Computed values

[r²SCAN] ScCu2 (space group I4/mmm): unit-cell edge length a = 3.272 Å, unit cell dimension c = 8.346 Å, crystallographic density D_x = 6.394 g/cm³, mean distance to the closest neighbouring atom = 2.659 Å
[PBEsol] TaGeC2 (space group P63mc), on the lattice of TaSiC2: density of states N(E) averaged over approximately E_F ± 0.2 eV = 0.300 states/eV per atom
[PET-MAD-S 1.6 (machine-learned potential)] AuGaS3 (space group Cc) (remark: without LO-TO splitting): maximum zone-center phonon frequency (no LO-TO splitting) = 366 1/cm
[EAM (force field)] Ag2CuNi (space group P4/mmm), at 16 GPa: mean atomic volume = 13.2 Å³ per atom
[PBE+U] Pb2ZrTiO6 (space group P4mm) (remark: doubtful: it includes the strain energy of another functional's geometry): ΔE (vs. Pmm2 phase) = -6.60 meV atom⁻¹
[PET-OMat-S (machine-learned potential)] Fe7Si4 (space group P-6m2): bulk modulus K = 173 GPa
[PBEsol] MnFeCo3Ni3 (space group R-3m), +1.5% biaxial strain in the (0001) plane (remark: doubtful): E_strained − E_unstrained = 6.461 meV atom⁻¹
[PET-OMat-S (machine-learned potential)] Ti4NbN5 (space group R-3m), +0.8% strain applied along the [0001] axis: E_strained − E_unstrained = 0.624 meV atom⁻¹, σ (uniaxial, tension positive) = 2.460 GPa
[rVV10] tetragonal PbTiO3 (space group P4mm): unit-cell edge length a = 3.895 Å, crystallographic density D_x = 7.445 g/cm³, mean distance to the closest neighbouring atom = 2.017 Å; vs expt.: a = 3.9, c = 4.151 Å (diffraction), density 7.82 g/cm³ (macedonite, tetragonal, natural mineral)
[PBE] TiN: density of states N(E) averaged over approximately E_F ± 0.2 eV = 0.406 states/eV per atom, ⟨v_F⟩ = 7.284 10⁵ m/s, directionally averaged bare plasma frequency = 7.874 eV, ρ_0λ averaged over transport directions = 5.961 10⁻¹⁶ Ω m²; vs expt.: plasma energy 7 eV
[PBEsol] L12 PtNi3 (space group Pm-3m), pressure: 2 GPa (remark: doubtful): ⟨v_F⟩ = 2.264 10⁵ m/s
[vdW-DF-C09] PdNiTe4 (space group P2/m): calculated bandgap energy = 0.00 eV
[PBEsol] TaVO5 (space group I4mm), at 2 GPa (remark: doubtful: the gap is so narrow that the bands may be crossed or inverted): calculated bandgap energy = 0.14 eV
[r²SCAN] WSnSe4 (space group P3m1): calculated bandgap energy = 0.00 eV
[r2SCAN+rVV10] Sn3C4Si3 (space group P1) (remark: doubtful: it includes the strain energy of another functional's geometry): formation energy = 0.62 eV atom⁻¹
[HSE06] Zr2Ta3N5 (space group R-3m): calculated bandgap energy = 0.00 eV
[GFN1-xTB (tight binding)] SiGe (space group R-3m), +3% biaxial strain in the (10-10) plane: calculated bandgap energy = 0.00 eV; vs expt.: Si0.5Ge0.5 (alloy, amorphous): optical gap 1.43 eV (film, hydrogenated a-Si,Ge:H, about 50 at.% Ge, magnetron sputtered, Tauc plot)
[PBEsol] In2Te5 (space group I4/m), +1.5% strain applied along the [001] axis: lowest ω_opt(Γ) (< 0 if imaginary) = 39.28 1/cm
[PET-OMat-S (machine-learned potential)] La2Ni5Cu5 (space group Amm2), (001) biaxial strain, ε = -1.5%: E_strained − E_unstrained = 3.832 meV atom⁻¹, mean in-plane stress (negative in compression) = -2.822 GPa
[PBE+D3(BJ)] HgAgBrI (space group P3m1), pressure: 6 GPa: calculated bandgap energy = 0.00 eV
[PET-OMat-S (machine-learned potential)] HfTaSe4, free-standing 2D crystal, ΔL/L_0 = +2% along the in-plane direction orthogonal to a shortest lattice vector, other dimensions clamped: E_strained − E_unstrained = 3.355 meV atom⁻¹, uniaxial stress (tension positive) = 1.372 N/m
[rev-vdW-DF2] 4H-SiC, initial space group P63mc, form 1: isotropic aggregate V_P = 12.08 km s⁻¹, transverse acoustic velocity v_T in polycrystalline form = 7.662 km s⁻¹, Θ_D (elastic) = 1148 K; vs expt.: longitudinal speed of sound 13.5 km/s (4H), Debye temperature 1300 K (4H, 300 K); SiC (phase not stated): transverse speed of sound 7.49 km/s
[LDA] CaV2O6 (space group C2/m), pressure: 6 GPa: mean atomic volume = 11.1 Å³ per atom
[HSE06@PBE] Zr5SiN8 (space group R-3m), pressure: 10 GPa: calculated bandgap energy = 1.89 eV
[PBE] Fe5Ni (space group R-3m), (11-20) biaxial strain, ε = +0.8% (remark: doubtful: the average over energy may be far from the value at the Fermi level itself, and can even change the other way): density of states N(E) averaged over approximately E_F ± 0.2 eV = 0.942 states/eV per atom, electron spin polarization in an energy window around E_F = -52.36 %
[GFN1-xTB (tight binding)] Ga5AlP6 (space group Cm), [001], [010] shear strain component = +1.5%: E_strained − E_unstrained = 0.641 meV atom⁻¹, shear stress = 0.625 GPa
[PBEsol] hexagonal PtPb: density of states N(E) averaged over approximately E_F ± 0.2 eV = 0.473 states/eV per atom
[PBE] SiO2 (space group Pna2_1), -1.5% strain applied along the [001] axis (remark: doubtful): reciprocal of the direction-averaged inverse hole effective mass = 2.268 m_0
[PET-MAD-S 1.6 (machine-learned potential)] TiWSi4 (space group F222): lowest ω_opt(Γ) (< 0 if imaginary) = 180.4 1/cm
[PBEsol] MgCo4O5 (space group I-4m2): density of states N(E) averaged over approximately E_F ± 0.2 eV = 0.890 states/eV per atom, largest single-site spin moment (m_max) = 2.361 μB
[LDA] KCuZrS3 (space group Cmcm), (100) biaxial strain, ε = -1% (remark: doubtful): electron band mass = 0.56 m_0
[LDA] SnPbSSe, sheet (remark: doubtful): conduction band minimum below the vacuum level = 3.68 eV